Computed values

compound; space group; case; theory; remark; result; experiment
wurtzite AlSb; -; -; DFT-r2SCAN; -; "directionally averaged hole effective mass (harmonic mean) 0.242 mₑ; isotropic shear modulus μ (Hill approximation) 31.80 GPa; isotropic Young's modulus in the Voigt–Reuss–Hill (VRH) scheme 80.16 GPa; elastic stiffness coefficient c11 102.5 GPa; elastic stiffness coefficient c12 37.31 GPa"; "AlSb (F-43m): hole mass 0.4 m_e, shear modulus 31.9 GPa; AlSb (zincblende, F-43m): Young's modulus 79.4 GPa (isotropic polycrystal average)"
AgZn₂InSe₄; #121; -; HSE06@PBE; -; calculated band gap Eg 1.42 eV; -
Li3Ge; Fm-3m; -; DFT-PBEsol; -; mass density 2.658 g cm⁻³; -
Mg₂Al₅; #139; -; PET-OMAD-S (machine-learned potential); -; V/N 17.6 Å3/atom; -
TiSiC2; P63mc; on the lattice of NbSiC2; DFT-PBE; -; "avg. NN distance rNN 1.975 angstrom; average Ti-site bond length (4 nearest neighbors) 2.063 angstrom"; -
Cd₄S₃Se; #156; -0.5% biaxial strain in the (0001) plane; optB88-vdW; -; electron effective mass 0.09 mₑ; -
TiWN; #157; +2.4% biaxial strain in the (0001) plane, other dimensions held; DFT-PBE; -; "DOS near EF (about ±0.2 eV) 0.458 states/eV per atom; energy difference ΔE with respect to the unstrained lattice 25.61 meV atom⁻¹; ⟨σ∥⟩ (tension positive) 13.54 GPa"; -
CsCl-type ScAg; -; -; DFT-PBE; -; "DOS near EF (about ±0.2 eV) 0.861 states/eV per atom; Fermi velocity averaged over the Fermi surface 4.309 10⁵ m/s; isotropic shear modulus μ (Hill approximation) 33.66 GPa; isotropic Young's modulus in the Voigt–Reuss–Hill (VRH) scheme 88.75 GPa; elastic stiffness coefficient c11 111.0 GPa; elastic stiffness coefficient c12 66.50 GPa"; -
wurtzite AlAs; P63mc; +0.75% uniaxial strain along [1-100]; DFT (LDA); -; εs 11.5; unstrained AlAs (zincblende, F-43m): static permittivity 10.1 (300 K)
In₄P₂AsSb; #8; -; DFT-r2SCAN; -; bulk modulus B0 57 GPa; -
A15 Nb₃Si; -; at 2 GPa; DFT-r2SCAN; -; "a-axis lattice constant 5.077 angstrom; mass density 7.785 g cm⁻³; avg. NN distance rNN 2.614 angstrom; shortest Nb–neighbor distance in the first coordination shell 2.539 angstrom; largest Nb–ligand distance in the first coordination shell 3.109 angstrom; relative volume variation -1.043 %"; "Nb3Si (A15, Pm-3n) at ambient pressure: a = 5.12 Å (metastable, made by explosive compression); Nb3Si (Ti3P type, P42/n) at ambient pressure: density 7.53 g/cm³"
WGeSi; Cm; +2% uniaxial strain along [010]; DFT (LDA); doubtful; DOS near EF (about ±0.2 eV) 0.146 states/eV per atom; -